Computed values

## O6 Sc2 W1 [P2/c]
DD-r2SCANH with spin-orbit coupling results
calculated E_gap: 5.2 eV

## Co2 O3 [Fddd]
DFT (r2SCAN) results
calculated E_gap: 0.7 eV
experiment: Co2 O3 (phase not stated): band gap = 1.8 eV (approximate value)

## Ac3 Cu1 Se7 Si1 [P63]
an optimally tuned hybrid with spin-orbit coupling results
calculated E_gap: 2.9 eV

## Ca1 Mg2 N2 [P-3m1], start: r²SCAN
GW (G0W0 from r2SCAN) results
calculated E_gap: 3.8 eV
experiment: band gap = 3.2 eV (trigonal P-3m1, powder, 300 K, diffuse reflectance)

## In1 La3 S6 [P21212]
DFT (r2SCAN) results
calculated E_gap: 1.4 eV

## Ba3 O6 Y2 [I4/mmm]
hybrid DFT (HSE06) results
calculated E_gap: 4.0 eV

## brucite Mg(OH)2 [P-3m1]
GW (G0W0 from r2SCAN) results
calculated E_gap: 8.4 eV

## rhombohedral KNbO3 [R3m]
hybrid DFT (HSE06) results
calculated E_gap: 3.7 eV

## Al7 Dy6 Ni16 [Fm-3m]
DFT (r2SCAN) results
remark: 4f levels left out
calculated E_gap: 0.0 eV

## Co3 O12 Sr4 Te1 [R-3]
r2SCAN+U results
calculated E_gap: 0.9 eV

## KNaTiO2(O2) [Cc]
hybrid DFT (HSE06) results
calculated E_gap: 4.8 eV

## Al31 Sb1 Sn16 Te16 [P2]
HSEsol results
calculated E_gap: 1.0 eV

## C3 N2 Os1 Re10 [P-6m2]
DFT (r2SCAN) results
calculated E_gap: 0.0 eV

## Au1 Ba3 I5 [P-6m2]
hybrid DFT (HSE06) results
calculated E_gap: 2.7 eV

## Li2InGaTe4 [I-4]
r2SCAN+rVV10 results
calculated E_gap: 2.1 eV

## Li3CaLuSiN4 [P21/m]
hybrid DFT (HSE06) results
calculated E_gap: 3.3 eV

## Ag1 H1 In1 O4 Sc1 [P21/m]
DD-RSH-CAM with spin-orbit coupling results
calculated E_gap: 4.1 eV

## MgAlGeN3 [Cc]
hybrid DFT (HSE06) results
calculated E_gap: 4.5 eV

## Cu1 Ga1 O6 Sc2 Zn1 [R3m]
hybrid DFT (HSE06) results
calculated E_gap: 3.0 eV

## Ca3 N1 Sb1 [Cmcm]
hybrid DFT (HSE06) results
calculated E_gap: 0.0 eV

## La4Ti3O12 [R-3]
r2SCANh results
calculated E_gap: 4.3 eV
experiment: optical gap = 3.9 eV (at an unstated temperature, from a diffuse-reflectance Tauc plot, on a powder)

## Ag2CdGeTe2Se2 [C2]
r2SCANh results
calculated E_gap: 0.8 eV

## Al1 N1 Sc2 [P63/mmc]
DFT (r2SCAN) results
calculated E_gap: 0.0 eV

## Al1 O6 Ta1 Zr1 [P321]
hybrid DFT (HSE06) results
calculated E_gap: 5.4 eV